monoclinic ordered Cu$_2$Sn$_{0.5}$Si$_{0.5}$S$_3$ (space group Cm)
functional: hybrid DFT (HSE06)
calculated bandgap energy: 0.76 eV
experiment: Cu2Sn0.5Si0.5S3 (alloy, Cc): band gap 1.4 eV

orthorhombic AlNi$_6$Ti$_5$ (space group Immm)
functional: HSE12
calculated bandgap energy: 0.00 eV

hexagonal ScBr$_2$I (space group P6$_3$/mmc), in the GaBr$_2$I lattice
functional: DFT (PBEsol)
calculated bandgap energy: 0.00 eV

triclinic C$_{22}$H$_{18}$O$_2$ (space group P$\bar{1}$)
functional: DD-PBE0
calculated bandgap energy: 4.43 eV

orthorhombic AlZr$_3$O (space group Cmcm)
functional: DFT (r2SCAN)
calculated bandgap energy: 0.00 eV

trigonal SnMgF$_6$ (space group P312)
functional: WC
calculated bandgap energy: 5.12 eV

tetragonal ordered Cd$_{0.8}$Zn$_{0.2}$Se (space group I$\bar{4}$)
functional: mBJ
calculated bandgap energy: 2.00 eV

rhombohedral LaF$_2$I (space group R$\bar{3}$m), (0001) plane strained biaxially by +3%, remaining dimensions unchanged
functional: EV93
calculated bandgap energy: 2.87 eV

SrFe2Se6 (space group P-31m), at 1 GPa
functional: PBEsol+SOC
calculated bandgap energy: 0.00 eV

triclinic ordered Cs$_{0.5}$Rb$_{0.5}$InBr$_2$ (space group P1)
functional: hybrid DFT (HSE06)
calculated bandgap energy: 2.88 eV

Hf6AlGaN (space group F-43m)
functional: hybrid DFT (HSE06)
calculated bandgap energy: 0.00 eV

SrTiN2O8 (space group C2/c)
functional: hybrid DFT (HSE06)
calculated bandgap energy: 3.77 eV

trigonal Ta$_2$MgBa$_3$O$_9$ (space group P$\bar{3}$m1)
functional: r2SCANh
calculated bandgap energy: 4.72 eV

cubic Mo$_3$Ti (space group Fm$\bar{3}$m), +3% biaxial strain parallel to (111)
functional: hybrid DFT (HSE06)
calculated bandgap energy: 0.00 eV

orthorhombic Au$_4$Pt (space group Immm)
functional: hybrid DFT (HSE06)
calculated bandgap energy: 0.00 eV

trigonal MgPb$_5$SeTe$_5$ (space group P3m1)
functional: hybrid DFT (HSE06)
calculated bandgap energy: 0.96 eV

tetragonal Au$_4$Si (space group I4/m)
functional: hybrid DFT (HSE06)
calculated bandgap energy: 0.00 eV

PbSi5Ge6 (space group P3m1), at 0.5 GPa
functional: HISS+SOC
calculated bandgap energy: 0.00 eV

C6H4N2O4 (space group P21/c), at 1.5 GPa
functional: HSE06+D3
calculated bandgap energy: 3.38 eV

monoclinic NbAlO$_4$ (space group C2/m)
functional: evGW0@PBEsol
calculated bandgap energy: 6.21 eV

tetragonal ordered In$_{0.5}$Ga$_{0.5}$Se (space group P4/mmm)
functional: HISS
calculated bandgap energy: 0.00 eV

Bi2Se3 (space group P31c)
functional: hybrid DFT (HSE06)
calculated bandgap energy: 1.31 eV
experiment: Bi2Se3 (phase not stated): band gap 0.3 eV (approximate value)

WOs2Ni (space group P4/mmm)
functional: hybrid DFT (HSE06)
calculated bandgap energy: 0.00 eV

monoclinic ZnCd$_3$Mg$_2$S$_6$ (space group P2/m), -1% uniaxial deformation along [001]
functional: HSE06@PBE
calculated bandgap energy: 1.13 eV